Calculated properties

ordered InP₀.₅As₀.₅ (space group P-4m2) was studied in PBE, where its density equals 4.973 g/cm³, its mean distance to the nearest neighbour equals 2.615 Å, its lattice constant a equals 4.294 Å, its lattice constant c equals 6.076 Å and its shortest distance from In to another atom equals 2.600 Å.
AgMnO2 (space group R-3m) was studied in PBEsol, where its density equals 7.217 g/cm³, its mean distance to the nearest neighbour equals 1.998 Å, its lattice constant a equals 2.829 Å, its lattice constant c equals 19.40 Å and its mean distance from the Mn site to its 6 nearest neighbours equals 1.928 Å.
Within rVV10, ScGe₂InTe₅ (space group P3m1) is found to have a density of 5.741 g/cm³, a mean distance to the nearest neighbour of 2.947 Å, a lattice constant a of 4.278 Å, a lattice constant c of 17.20 Å and a mean distance from the In site to its 6 nearest neighbours of 3.095 Å.
zirconium tetrabromide (ZrBr₄) (space group P2/c) was studied in PBE+D3(BJ), where its density equals 4.222 g/cm³, its mean distance to the nearest neighbour equals 2.553 Å, its lattice constant a equals 6.683 Å, its lattice constant b equals 7.805 Å, its lattice constant c equals 6.534 Å and its β of the conventional cell equals 108.5 °. Measurements on ZrBr4 (cubic, Pa-3) find a density of 3.98 g/cm³ (298 K).
Within r2SCAN+D3(BJ), Al₈N₅P₃ (space group P3m1) is found to have a density of 2.370 g/cm³, a mean distance to the nearest neighbour of 2.021 Å, a lattice constant a of 3.113 Å, a lattice constant c of 31.61 Å and a mean distance from the Al site to its first shell of neighbours of 1.951 Å.
La₂PdAuSi₄ (space group Amm2) was studied in PBEsol, where its density equals 7.293 g/cm³, its mean distance to the nearest neighbour equals 2.630 Å, its lattice constant a equals 6.571 Å, its lattice constant b equals 4.148 Å, its lattice constant c equals 11.59 Å and its mean distance from the Au site to its 6 nearest neighbours equals 2.592 Å.
ordered In₀.₅Ga₀.₅AlO₃ (space group R32) (R32 order with 100% unlike pairs) was studied in PBEsol, where its density equals 5.608 g/cm³, its mean distance to the nearest neighbour equals 1.933 Å, its lattice constant a equals 5.047 Å and its lattice constant c equals 26.94 Å.
Within PBE, LiAg₃Cl₄ (space group P-43m) (-2% biaxial strain in the (001) plane) is found to have a density of 3.821 g/cm³, a mean distance to the nearest neighbour of 2.480 Å, a shortest distance from Cl to its first shell of neighbours of 2.401 Å, a longest distance from Cl to its first shell of neighbours of 2.614 Å and a strain normal to the (001) plane of 3.303 %.
Within PBEsol, Na2LuAgI6 (space group Fm-3m) is found to have a density of 4.556 g/cm³, a mean distance to the nearest neighbour of 3.158 Å, a lattice constant a of 11.67 Å and a mean distance from the Na site to its 12 nearest neighbours of 4.126 Å.
β-cobalt (-0.5% uniaxial strain along [110]) was studied in PBEsol, where its density equals 9.454 g/cm³, its mean distance to the nearest neighbour equals 2.436 Å, its shortest distance from Co to its first shell of neighbours equals 2.436 Å, its longest distance from Co to its first shell of neighbours equals 2.448 Å and its mean transverse strain equals 0.120 %. As measured, unstrained Co (β, Fm-3m) has a density of 8.7 g/cm³ (293 K).
Within PBEsol, LiAlAs2O7 (space group C2) is found to have a density of 4.093 g/cm³, a mean distance to the nearest neighbour of 1.738 Å, a lattice constant a of 6.586 Å, a lattice constant b of 8.048 Å, a lattice constant c of 4.669 Å and a β of the conventional cell of 104.1 °. Experimentally, LiAlAs2O7 (C2) has a = 6.583, b = 8.007, c = 4.635 Å (single crystal, 293 K, single-crystal X-ray diffraction, on the paper's own axes). Experimentally, LiAlAs2O7 (monoclinic) has a density of 4.146 g/cm³ (calculated from lattice parameters, X-ray).
Within PBE, Sn2Pb3Si3 (space group R3m) is found to have a density of 6.047 g/cm³, a mean distance to the nearest neighbour of 2.722 Å, a lattice constant a of 4.482 Å, a lattice constant c of 44.67 Å and a mean distance from the Pb site to its 4 nearest neighbours of 2.789 Å.